Simulation summary

BaAu2PbO4 (C2/m), (010) surface, 5.7 Å film
functional: SevenNet-l3i5 (machine-learned potential)
specific surface energy: 0.35 J/m^2

MoTe₄W (Pm), 2D slab, 1L
functional: PBE+D3(BJ)
enthalpy of formation: -0.04 eV per atom

BiSbSeTe₂ (R3m), 2D slab, 3 layers thick
functional: LDA+SOC
remark: doubtful
workfunction: 5.65 eV

C₃GeSi₄ (P4̄3m), neutral germanium interstitial, supercell of 32 atoms
functional: PBEsol
average DOS within approximately ±0.4 eV of the Fermi level: 0.102 states/eV per atom

PdNi2 (P-3m1), (11-20) surface, 5.3 Å film
functional: MEAM (force field)
specific surface energy: 1.74 J/m^2

δ3-MoN, neutral oxygen interstitial defect, supercell of 32 atoms
functional: PBEsol
largest displacement magnitude among host-lattice atoms: 0.332 Å

AgLiNa₆S₄ (P1̄), neutral missing sulfur atom (next to 1 Ag), 24-atom cell, μi = μi(pure element)
functional: PBEsol
E_f: 3.34 eV

CSi (Ama2), (100) facet, 4.3 Å slab
functional: r2SCAN
remark: doubtful: it includes the strain energy of another functional's geometry
specific surface energy: 0.55 J/m^2
experimental value: CSi (phase not stated): mean surface energy 2.8 J/m² (ceramic)

Ti2Se3S, sheet
functional: PBEsol
remark: doubtful
ionization energy: 6.21 eV

CSi₃ (Pm)
functional: GFN1-xTB (tight binding)
average DOS within approximately ±0.4 eV of the Fermi level: 0.185 states/eV per atom

Nb₅O₁₅Ta (P1)
functional: r2SCAN
mass density: 5.449 g/cm^3
mean NN distance: 1.919 Å
a-axis length: 7.019 Å
lattice parameter b: 7.158 Å
c: 7.233 Å
mean bond length at the Ta site for 5-fold coordination: 1.997 Å

In2AlGa5As8 (Cm)
functional: PBEsol
formation energy referenced to the Amm2 phases of InGa₃As₄ and InAl₃As₄: 0.821 meV atom⁻¹

As₂Pd₂Sr (I4/mmm), neutral missing arsenic atom, supercell of 25 atoms
functional: PBE
average DOS within approximately ±0.4 eV of the Fermi level: 0.456 states/eV per atom

Ga2AlAs3 (I-4m2), (100) surface, 4.1 Å film
functional: HSEsol
calculated lowest direct bandgap: 2.318 eV

Ga₂In₂PSb₃ (R3m)
functional: PET-MAD-S 1.6 (machine-learned potential)
remark: doubtful: the cell and its end members may not have kept one structure
formation energy referenced to the R3m phases of InGaP₂ and InGaSb₂: 83.64 meV atom⁻¹

Sn3Ge7 (Cm)
functional: PBEsol
average DOS within approximately ±0.4 eV of the Fermi level: 0.131 states/eV per atom

beta-ClNZr, 2D slab, 2 layers thick
functional: r2SCAN+D3(BJ)
ionization energy: 6.85 eV

Cu3AlIn2O6 (C2/m), (010) surface, 9.5 Å film
functional: r2SCAN
electron affinity χ: 3.60 eV

beta-N₄Si₃ (P6₃/m), (0001) facet, 5.9 Å slab
functional: PBE
ionization energy: 6.16 eV

GeHfN₈Si₄ (Pm), neutral missing silicon atom (site 2 of 4), supercell of 42 atoms
functional: PBE0
calculated widest gap in the density of states around EF: 1.831 eV
calculated occupied-unoccupied gap: 1.614 eV
total spin magnetic moment of the cell: 4 μB
maximum spin magnetic moment on a single atom: 0.908 μB

O₂V(R), (100) facet, 9.2 Å slab
functional: LDA
net spin moment: 0.33 Bohr magnetons per atom

Se₄SnZr (P2/m), 2D slab, 2 layers thick
functional: PBE+D3(BJ)
energy of cleavage: 0.41 J/m^2

Mo₂S₄SeTeW, 2D slab
functional: PBEsol
mixing enthalpy ΔH_mix with respect to WMo₂S₄Se₂ and WMo₂S₄Te₂ in the same 2D structure: 6.948 meV atom⁻¹

AlGa₂In₃N₆ (P31m)
functional: GFN1-xTB (tight binding)
G_VRH: 36.51 GPa
Hill Young's modulus EH: 95.88 GPa
ω_max(Γ) of the simulation cell: 493.9 cm⁻¹
Poisson's ratio (Voigt–Reuss–Hill average): 0.313
Vickers hardness HV from an empirical formula: 5.513 GPa
longitudinal acoustic velocity (polycrystalline average): 4.930 km/s

AsCuMg (P4/nmm)
functional: PBE+D3(BJ)
average DOS within approximately ±0.4 eV of the Fermi level: 0.084 states/eV per atom

B₃N₂P (Cm), (010) facet, 5.3 Å slab
functional: PBE
workfunction: 5.55 eV

MgZnSnO4 (Imma)
functional: AM05
V/N: 11.6 Å3/atom

BiSbSe2Te (R3m)
functional: optB88-vdW
B0: 34 GPa
experimental value: BiSbSe2Te (alloy, R-3m): bulk modulus 46.5 GPa (high-pressure X-ray diffraction)

AlInO₃ (R3)
functional: r2SCAN
enthalpy of formation: -2.43 eV per atom

Y2TiNiO6 (P21/c)
functional: RPBE
calculated Eg: 1.26 eV

Mo₂O₈VW (Cm)
functional: r2SCAN
remark: doubtful
average DOS within approximately ±0.4 eV of the Fermi level: 0.163 states/eV per atom

GeO₆Si₂ (C2), boron substitutional on silicon, 12.5% B-doped
functional: HSE06@PBE
calculated widest gap in the density of states around EF: 5.331 eV
calculated occupied-unoccupied gap: 0.804 eV
total spin magnetic moment of the cell: 1 μB
maximum spin magnetic moment on a single atom: 0.151 μB